Computed values

When Ag substituting for Ni (9-fold site) in GdNiZn (space group P31m) (1 in 9) is calculated with HSE06 hybrid DFT (remark: doubtful: it includes the strain energy of another functional's geometry), the substitution energy E<sub>sub</sub> is 0.5 eV.
When CaZrO3 (space group R-3) is calculated with rigid-ion Morse (force field), the bulk modulus is 142 GPa. Experimentally, CaZrO3 (Pnma) has a bulk modulus of 154 GPa (high-pressure diffraction).
We ran MEAM (force field) on FeCo<sub>3</sub>Ni<sub>8</sub> (space group P-31m) and found that its bulk modulus is 201 GPa.
When a (10-10)-oriented surface of magnesia (MgO) (space group P6<sub>3</sub>mc) (t<sub>film</sub> = 11.3 Å) is calculated with HSE03, the calculated direct band gap is 3.253 eV. In experiments on bulk MgO (Fm-3m), the band gap is 7.7 eV (approximate).
We ran HSE06 hybrid DFT on tristrontium dibismuthide (Sr<sub>3</sub>Bi<sub>2</sub>) (space group R-3c) and found that its heat of formation is -1.0 eV atom⁻¹.
When a Hf substitutional on Sc (HfSc) (site 1 of 2) in Sc<sub>8</sub>CuC<sub>4</sub> (space group P-1) (sublattice concentration 1/16) is calculated with DFT-LDA, the DOS near E<sub>F</sub> (about ±0.4 eV) is 0.847 states/eV per atom.
When Y substituting for Sr in orthorhombic SrSnO3 (space group Pnma) (1 in 8) is calculated with vdW-DF3-opt1, the calculated largest spacing between adjacent energy levels near the Fermi level is 1.928 eV and the calculated energy of the lowest unoccupied state relative to the highest occupied state is 0.000 eV. As measured, undoped SrSnO3 (perovskite, Pnma) has an optical gap of 4.06 eV.
We ran r2SCAN meta-GGA on La<sub>2</sub>AsSb (space group P4/mmm) and found that its a-axis length is 4.519 angstrom, its unit cell dimension c is 6.396 angstrom, its density is 6.031 g cm⁻³, its nearest-neighbor distance averaged over all atoms is 3.196 angstrom and its shortest interatomic distance d<sub>min</sub> is 3.196 angstrom.
When In substituting for Sn in LaPtSn (space group P31m) (1 in 9) is calculated with HSE06 hybrid DFT, the substitution energy E<sub>sub</sub> is 0.0 eV.
When a Cd substitutional on Si (CdSi) in beta-YDS (space group C2/m) (sublattice concentration 1/6) is calculated with HSE06 hybrid DFT, the substitution energy E<sub>sub</sub> is 11.4 eV.
We ran GGA-PBEsol on CoNiCu<sub>5</sub> (space group C2/c) and found that its calculated band gap is 0.0 eV.
We ran GGA-PBEsol on the (001) surface of FrVTe2 (space group C2/c) (5.6 Å film) and found that its CBM depth below vacuum is 3.7 eV.
We ran BEEF-vdW on a (010) film of Mg2ZnSi (about 8 Å thick (on the ordered crystal's own axes), with Cd for the outermost Mg) and found that its DOS near E<sub>F</sub> (about ±0.2 eV) is 0.436 states/eV per atom.
When a Cl substitutional on N (ClN) in cuprous nitride (Cu<sub>3</sub>N) (space group Pm-3m) (sublattice concentration 1/8) is calculated with PET-MAD-S 1.6+D3(BJ) (machine-learned potential), the substitution energy E<sub>sub</sub> is 0.3 eV.
When a neutral H interstitial (H<sub>i</sub>) in YbCu<sub>4</sub>Cd (space group F-43m) (24-atom cell, μ<sub>i</sub> = μ<sub>i</sub>(pure element)) is calculated with HSE06 hybrid DFT (remark: doubtful: it includes the strain energy of another functional's geometry), the defect formation enthalpy ΔH<sub>f</sub> is 0.3 eV.
When Fe<sub>2</sub>Co<sub>2</sub>PtNi (10-10) (space group P-3m1) (t<sub>film</sub> = 10.5 Å) is calculated with WC, the magnetic moment per atom is 1.7 μB per atom.
When CaNi4Ge6 (space group I-42m) is calculated with GGA-PBEsol, the DOS near E<sub>F</sub> (about ±0.4 eV) is 0.461 states/eV per atom, the G<sub>Hill</sub> is 44.29 GPa, the Young's modulus (Voigt–Reuss–Hill average) is 117.8 GPa, the c<sub>11</sub> is 179.6 GPa, the c<sub>12</sub> is 78.15 GPa and the c<sub>13</sub> is 80.92 GPa.
When Zr<sub>2</sub>AlSi<sub>2</sub> (100) (space group Immm) (t<sub>film</sub> = 5.8 Å) is calculated with r2SCAN meta-GGA, the WF is 4.2 eV.
When a Zn substitutional on Cu (ZnCu) in Pd<sub>2</sub>Cu (space group I4/mmm) (sublattice concentration 1/9) is calculated with r2SCAN meta-GGA (remark: doubtful), the DOS near E<sub>F</sub> (about ±0.4 eV) is 0.963 states/eV per atom.
We ran r²SCAN+D4 on Ca2Cu4ZnGa3 (space group P-4m2) and found that its DOS near E<sub>F</sub> (about ±0.4 eV) is 0.443 states/eV per atom.
When a neutral Se-on-Ga antisite (SeGa) (site 1 of 4) in Ga<sub>4</sub>Al<sub>4</sub>Se<sub>7</sub>S (space group P3m1) (48 atoms per supercell) is calculated with RS-DDH (remark: doubtful), the total magnetic moment per cell is 0.500 μB and the maximum local spin moment is 0.150 μB.
When Co<sub>4</sub>PdNi (11-20) (space group P-6m2) (t<sub>film</sub> = 7.6 Å) is calculated with HSE06 hybrid DFT, the DOS near E<sub>F</sub> (about ±0.2 eV) is 0.225 states/eV per atom, the spin polarisation in the vicinity of the Fermi level is -0.76 % and the maximum local spin moment is 2.198 μB.
When HfNbAg (001) (space group P4/nmm) (t<sub>film</sub> = 9.6 Å) is calculated with HSEsol+SOC, the calculated band gap is 0.0 eV.
When an As substitutional on Al (As<sub>Al</sub>) in vanadium aluminum carbide MAX phase (space group P6<sub>3</sub>/mmc) (sublattice concentration 1/8) is calculated with HSE06 hybrid DFT, the DOS near E<sub>F</sub> (about ±0.4 eV) is 0.404 states/eV per atom.
We ran r2SCAN meta-GGA on Ru substituting for Ti in B11 TiAu (space group P4/nmm) (1 in 16) and found that its DOS near E<sub>F</sub> (about ±0.4 eV) is 0.604 states/eV per atom.
We ran PET-MAD-S 1.6 (machine-learned potential) on Ba<sub>8</sub>Ca (101) (space group I4/mmm) (t<sub>film</sub> = 11.2 Å) and found that its E<sub>surf</sub> is 0.4 J m⁻².
We ran GGA-PBEsol on MnFe<sub>2</sub>Ni<sub>2</sub> (0001) (space group R-3m) (t<sub>film</sub> = 4.0 Å) and found that its WF is 3.8 eV.
We ran r²SCAN+rVV10 on a neutral Bi-on-Ni antisite (BiNi) (site 3 of 3) in Y<sub>4</sub>Ni<sub>3</sub>Bi<sub>8</sub> (space group P-4m2) (30-atom cell, μ<sub>i</sub> = μ<sub>i</sub>(pure element)) (remark: doubtful) and found that its defect formation enthalpy ΔH<sub>f</sub> is 2.3 eV.
We ran rev-vdW-DF2 on a film, in (001) orientation, of TiMoAl<sub>4</sub> (~12 Å thick ({001} of the parent tetragonal lattice), outermost Ti replaced by Nb) and found that its calculated band gap is 0.0 eV.
When Cr<sub>2</sub>TaNbC<sub>4</sub> (11-20) (space group R-3m) (t<sub>film</sub> = 4.6 Å) is calculated with r2SCAN meta-GGA, the E<sub>surf</sub> is 3.5 J m⁻².
When Au<sub>6</sub>Si (space group P4/mmm) is calculated with GGA-PBEsol, the DOS near E<sub>F</sub> (about ±0.4 eV) is 0.318 states/eV per atom.
When Zr2Pt2GaBi (space group I-42d) is calculated with HSEsol+SOC, the calculated band gap is 1.1 eV.